Calculated properties

R-3m KSmS2(10-14) on Fm-3m PbS(100)
functional: r2SCAN+rVV10
ideal work of separation (W_sep): 0.887 J/m2
d_min (film–substrate): 2.83 Å
interface dipole Δ: -0.554 eV

CsCl-type HfCo
functional: r²SCAN
E_form: -0.41 eV atom⁻¹
experimental value: formation enthalpy = -85.6 kJ/mol (298 K, direct synthesis calorimetry)

film of cubic Fe(110) on cubic Co₂MnSi(110)
functional: r2SCAN+rVV10
ideal work of separation (W_sep): 5.45 J/m2
d_min (film–substrate): 2.41 Å
contact potential difference (CPD): 0.321 eV

P21/m Pt6Si5(001) on Fm-3m LiCl(100)
functional: r2SCAN+rVV10
d_min (film–substrate): 2.45 Å
interface dipole Δ: 1.37 eV

Ga0.875In0.125N/Al0.625In0.375N, coherently strained to (0001)-oriented Ga0.875In0.125N
functional: HSE06 + SOC
remark: this method failed a lab check: barrier for holes
valence band discontinuity ΔEv (positive if higher in Ga0.875In0.125N): 0.127 eV

cubic Ir(111)/tetragonal HfO₂(101) interface
functional: r2SCAN+rVV10 with HSE06 band edges
remark: this method failed a lab check: a barrier's change between two metals on one substrate
n-type Schottky barrier height: 3.08 eV
p-type Schottky barrier height: 3.23 eV

rhombohedral CaCO₃(101̄1)/α-SnWO₄(100) heterostructure
functional: r2SCAN+rVV10 with HSE06 band edges
valence band discontinuity ΔEv (positive if higher in CaCO₃): -1.30 eV
conduction band discontinuity ΔEc (positive if higher in CaCO₃): 4.05 eV

film of tetragonal MoO₂(100) on cubic C(110)
functional: r2SCAN+rVV10
d_min (film–substrate): 1.39 Å

film of δ-Ni₂Si(001) on rhombohedral ZrCl₂(0001)
functional: r2SCAN+rVV10
remark: this method failed a lab check: work of separation
ideal work of separation (W_sep): 0.387 J/m2

rhombohedral CdCl₂(0001)/rhombohedral CrCl₃(0001) heterostructure
functional: r2SCAN+rVV10 with HSE06 band edges
valence band discontinuity ΔEv (positive if higher in CdCl₂): -0.415 eV
conduction band discontinuity ΔEc (positive if higher in CdCl₂): 0.534 eV

Ni(111) on a HfSiO₄(100) substrate
functional: r2SCAN+rVV10
remark: this method failed a lab check: a work of adhesion's change between two substrates
separation work: 1.07 J/m2
min(W_sep, 2γ_metal): 1.07 J/m2
contact angle: 125 degrees

Ga0.75In0.25As/AlAs, coherently strained to (001)-oriented Ga0.75In0.25As
functional: HSE06 + SOC
conduction band discontinuity ΔEc (positive if higher in AlAs): 0.438 eV
valence band discontinuity ΔEv (positive if higher in Ga0.75In0.25As): 0.522 eV
computed band gap Eg of Ga0.75In0.25As: 0.883 eV
computed band gap Eg of AlAs: 1.84 eV

yttrium cobalt silicide YCoSi (Pnma)
functional: r²SCAN
density: 5.80 g/cm³
energy relative to the most stable decomposition products: 51 meV atom⁻¹
cohesive energy: 5.17 eV atom⁻¹
DOS(EF): 0.70 per eV per atom

KNbO₃/SrSnO₃, coherently strained to (001)-oriented PbSnO₃
functional: a dielectric-dependent hybrid + SOC
valence band discontinuity ΔEv (positive if higher in KNbO₃): 0.787 eV
computed band gap Eg of KNbO₃: 2.75 eV
computed band gap Eg of SrSnO₃: 4.18 eV

rhombohedral Al₂O₃(112̄3)/orthorhombic Ge₂ON₂(110) heterostructure, lattice match 2
functional: r2SCAN+rVV10 with HSE06 band edges
valence band discontinuity ΔEv (positive if higher in Al₂O₃): -0.831 eV
conduction band discontinuity ΔEc (positive if higher in Al₂O₃): 2.91 eV

film of monoclinic TaAs₂(201̄) on hexagonal PdTe(101̄0)
functional: r2SCAN+rVV10
ideal work of separation (W_sep): 1.00 J/m2
d_min (film–substrate): 2.47 Å
contact potential difference (CPD): 0.139 eV